We ran DFT-PBEsol on LaRu3Si2 [P6/mmm] (biaxially strained by +1.2% in the (0001) plane) and found that its relative change in the (0001) interplanar spacing is -1.703 %.
When In2AlP2As [P3m1] (at a pressure of 0.5 GPa) is calculated with HSE06@PBE, the calculated band gap is 1.6 eV.
We ran r²SCAN+rVV10 on BiSbAs2Cl2 [P-6m2] and found that its electronic density of states near the Fermi level (within about 0.2 eV) is 0.481 states/eV per atom.
When K2NiF4-type Rb2MnF4 is calculated with DFT-PBE, the electron effective mass m* is 0.49 m_0.
We ran DFT (LDA) on KHF2 [I4/mcm] (+2.4% biaxial strain in the (110) plane) and found that its relative change in the (110) interplanar spacing is -1.505 %.
We ran MACE-MPA-0 (machine-learned potential) on Sr2TiRuO6 [I4/m] and found that its E_f is -2.6 eV/atom.
When Pt4Pd [C2/m] is calculated with MACE-MPA-0 (machine-learned potential), the cell volume per atom is 16 Å3/atom.
We ran PET-OMAD-S (machine-learned potential) on PtNiSi2 [Pmc21] (at a pressure of 15 GPa) (remark: without LO-TO splitting) and found that its highest Γ-point phonon frequency is 448 cm⁻¹.
When YCl3 [P63/m] is calculated with DFT-PBEsol, the density ρ is 3.521 g/cm3, the mean NN distance is 2.750 Å, the lattice parameter along the a axis is 7.335 Å, the unit-cell edge length c is 3.952 Å and the avg. NN distance at the Y site (9 neighbors) is 2.805 Å. In experiments on YCl3 (C2/m), the density is 2.67 g/cm³.
We ran DFT-PBE on ordered W0.5Mo0.5Ru3 [P-6m2] (-1% [0001] uniaxial strain) and found that its lattice parameter along the a axis is 5.514 Å, its unit-cell edge length c is 4.317 Å, its density ρ is 12.95 g/cm3, its mean NN distance is 2.681 Å, its shortest Mo–X distance (X in the first shell) is 2.680 Å and its distance from molybdenum to the furthest atom in its first coordination sphere is 2.757 Å.
We ran DFT-PBEsol on LaCuCoGe2 [I-4m2] and found that its net magnetization is 0.2 μ_B/atom.
When FeCo3 [P4/mmm] (biaxially strained by +1% in the (100) plane) is calculated with AM05, the net magnetization is 1.9 μ_B/atom.
We ran HSE06@PBE on ordered SrZr0.5Hf0.5O3 [I4/m] and found that its calculated band gap is 5.8 eV.
We ran SevenNet-l3i5 (machine-learned potential) on CSi3O8 [C2/m] (remark: doubtful: it relaxed to a cell whose proportions differ from the given one's by over 8%) and found that its modulus of rigidity (Hill average) is 133.4 GPa, its VRH-averaged elastic modulus E is 306.0 GPa, its ν_VRH is 0.147, its longitudinal wave speed cL in a polycrystal is 8.898 km s⁻¹, its polycrystalline shear wave velocity is 5.725 km s⁻¹ and its Debye temperature from elastic constants is 950.9 K.
When LiCr2InF8 [I422] is calculated with PBE+U, the maximum spin magnetic moment on a single atom is 3.821 μB.
When ordered Hf0.25Zr0.75S2 [P-4m2] is calculated with MACE-MPA-0 (machine-learned potential) (remark: without LO-TO splitting), the highest Γ-point phonon frequency is 330 cm⁻¹.
When GaTiTaO6 [P42nm] (at a pressure of 7.5 GPa) is calculated with DFT-PBEsol, the cell volume per atom is 10 Å3/atom.
We ran PET-OMat-S (machine-learned potential) on ordered Mo0.2W0.8Ge0.6Si1.4 [Cm] and found that its E_f is -0.2 eV/atom.
When AlW6 [Fmmm] is calculated with EAM (force field) (remark: without LO-TO splitting), the highest Γ-point phonon frequency is 270 cm⁻¹.
When ordered PbHf0.5Ti0.5O3 [P4mm] is calculated with r²SCAN+rVV10, the Debye temperature from elastic constants is 351.1 K.
When Cr6CdGe [Pm-3] (biaxially strained by +1.6% in the (001) plane) is calculated with DFT-PBEsol, the electronic density of states near the Fermi level (within about 0.2 eV) is 0.705 states/eV per atom, the strain energy is 7.533 meV per atom and the average in-plane stress (tensile positive) is 6.122 GPa.
We ran DFT (LDA) on 2H-WSe2 [P63/mmc] and found that its electron effective mass m* is 0.53 m_0.
We ran rev-vdW-DF2 on SiC [P-6m2] (biaxially strained by +3.6% in the (0001) plane) and found that its cell volume per atom is 15 Å3/atom. Experimentally, unstrained SiC (R3m) has a volume of 10.35 Å³/atom (diffraction).
We ran DFT-PBEsol on Hf3Ru3BiAsP [P-6] (at a pressure of 10 GPa) and found that its ΔV/V0 is -4.707 %.